DFT results

In the lab, PdTe2 (P-3m1) shows a formation enthalpy of -75.75 kJ/mol, or -0.2617 eV/atom (298.15 K, solution calorimetry). We ran MACE-MPA-0 (machine-learned potential) on PdTe2 (Pa-3, no. 205) and found that its ΔHf is -0.34 eV/atom. We ran GGA-PBE on the neutral nitrogen interstitial in rhombohedral MoB2 (24-atom cell) and found that its density of states within about 0.4 eV of the Fermi energy is 0.224 states/eV per atom. When a sheet of Fe2NiSe3 (P21/m) (1 layer) is calculated with rev-vdW-DF2, the WF is 4.58 eV. We ran GGA-PBEsol on TiPtSi (F-43m) and found that its Δn (ne − no) is 0.000. When a sheet of Al5InTe3Se3 is calculated with PBE+D3(BJ) (remark: doubtful), the EA is 3.35 eV. We ran HSE06@PBE on a sheet of W2Se3S (Cm) (1 layer) (remark: doubtful) and found that its EA is 3.04 eV. We ran GGA-PBEsol on the (001) surface of rutile SnO2 (P42/mnm) (4.8 Å film) and found that its γ_surf is 2.15 J/m^2. As measured, AlN (F-43m) has a smallest direct gap of 5.93 eV (film, spectroscopic ellipsometry). When layered hexagonal AlN is calculated with HSE06@PBE, the calculated lowest direct band-gap energy E_dir is 4.698 eV. When the (110) facet of Cd2SSe (P4/mmm, no. 123) (11.0 Å film) is calculated with PBE+D3 (remark: doubtful: the gap is so narrow that the bands may be crossed or inverted), the calculated lowest direct band-gap energy E_dir is 0.952 eV. When a sheet of VSnS4 (C2/m) (2 layers) is calculated with PBE+D3(BJ) (remark: doubtful: the cells may differ in a second way, such as a distortion that only some of them made, so their differences needn't come from the stated change), the density of states within about 0.2 eV of the Fermi energy is 0.387 states/eV per atom, the DOS spin polarization near EF is 72.25 % and the maximum spin magnetic moment on a single atom is 0.829 μ_B. When the (100) facet of Fe3Ni2 (C2/m, no. 12) (5.7 Å film) is calculated with GGA-PBEsol, the WF is 4.72 eV. We ran GGA-PBEsol on the (100) surface of Co2C (Pnnm) (8.6 Å film) and found that its γ_surf is 2.73 J/m^2.